Calculated properties

At the HSE06@PBE level, a (111)-oriented surface of cubic CaCl₂ (calcium chloride) [Fm-3m] (11.5 Å film) shows an ionization potential of 8.31 eV.

According to HSE03, a neutral selenium vacancy defect in a sheet of Al₂SeS (36-atom cell) (remark: doubtful) has an ionization potential of 6.04 eV.

At the HSE06 level, the (100) surface of Ga3AsSb2 [I-4m2] (8.4 Å film) shows an ionization potential of 4.94 eV.

At the PBEsol level, the (11-20) surface of GaAlNP [P3m1] (3.5 Å film) shows an ionization potential of 5.61 eV.

According to HSE03, a (11-20) film of CdS (about 8 Å thick) has an ionization potential of 6.63 eV.

According to PBE0@PBE, a 2D sheet of monoclinic SnGeS₄ [P2/m] (3 layers) has an ionization potential of 7.38 eV.

At the PBE level, a sheet of WMoO6 [Pm] (2 layers) (remark: doubtful) shows an ionization potential of 8.76 eV.

At the rev-vdW-DF2 level, a sheet of PbBr2 [Pnma] (2 layers) shows an ionization potential of 7.08 eV.

At the PBEsol level, the (001) surface of TiO2-II [Pbcn] (9.8 Å film) shows an ionization potential of 7.01 eV. When TiO2 (P42/mnm) is measured, the ionisation energy is 7.57 eV (single crystal, (001) face, UPS work function plus XPS valence-band edge).

According to HSE06, a sheet of BiIn2SbTe6 [Cm] (1 layer) (remark: doubtful: the step to a band edge, which was taken from another method's bands, may not hold here) has an ionization potential of 5.38 eV.

According to PBE+D3(BJ), a 2D sheet of orthorhombic Sb₂Te₃ (antimony(III) telluride) [Pnma] (1 layer) has an ionization potential of 4.79 eV.

At the PBEsol level, the tetragonal MgHg₄Te₅(100) surface [I-4m2] (4.6 Å film) shows an ionization potential of 5.16 eV.